First-principles data

BaCaMn2O6 (space group P4/mmm) by PET-OMat-S (machine-learned potential) (remark: not the ground state) -> bulk modulus B0 119 GPa
Mg5S3Se2 (space group R3m) by B3LYP -> computed E_gap 4.26 eV
Ca2CrNiO6 (space group P4/mmm) by BLYP -> mean density of states in a window of roughly ±0.2 eV centred on EF 0.455 states/eV per atom, near-EF spin polarization 64.75 %
beta-TaNO, uniaxial strain ε = +1% along [100] by SevenNet-l3i5 (machine-learned potential) -> average volume per atom 11.0 Å³/atom; vs experiment: unstrained TaNO (P21/c): volume = 10.76 Å³/atom (diffraction)
Cs2Pb2Cl3Br3 (space group P-4m2), at 2 GPa by PBE+D3 -> average electron effective mass 0.18 m0
Li2Mn2PAs (space group P4mm) by MACE-MPA-0 (machine-learned potential) -> formation energy -0.58 eV/atom
TlScTe2 (space group P4/mmm) by GGA-PBEsol (remark: doubtful) -> mean density of states in a window of roughly ±0.2 eV centred on EF 0.630 states/eV per atom
In3Ga2Sb5 (space group R3m), -1.5% (0001) biaxial strain by GGA-PBEsol -> average volume per atom 31.5 Å³/atom
InGa6AlN8 (space group Cm), +3% uniaxial deformation along [100], cell otherwise fixed by PBEsol+D3(BJ) -> hole conductivity effective mass (directional harmonic mean) 0.471 m0
TiWN2 (space group P-3m1), pressure: 15 GPa by GGA-PBEsol -> lattice constant a 2.789 Å, unit-cell parameter c 5.532 Å, crystal density 11.58 g/cm3, mean NN distance 2.108 Å, average of the 6 shortest interatomic distances from the W site 2.152 Å
PbSnO2, two-dimensional structure, uniaxially strained in-plane by +0.5%, normal to a shortest lattice vector by MS2 -> hole conductivity effective mass (directional harmonic mean) 3.889 m0
MnIrGa2 (space group P4/mmm), uniaxial strain ε = -0.5% along [100] by PET-OMat-S (machine-learned potential) -> energy relative to the unstrained structure 0.170 meV per atom, stress along the uniaxial loading direction (positive for tension) -0.818 GPa
Ni4GeSi3 (space group Pm), +0.8% (001) biaxial strain by GGA-PBE -> lattice constant a 5.292 Å, lattice parameter b 3.402 Å, unit-cell parameter c 5.644 Å, crystal density 6.401 g/cm3, mean NN distance 2.309 Å, smallest first-neighbour distance of silicon 2.286 Å
CoAl3 (space group P4/mmm) by PET-OMat-S (machine-learned potential) -> average volume per atom 13.8 Å³/atom
MgCaZnO3 (space group P3m1) by GGA-PBEsol -> average volume per atom 13.6 Å³/atom
Hg2PF (space group R3m), pressure: 4.5 GPa by GGA-PBEsol -> computed E_gap 0.00 eV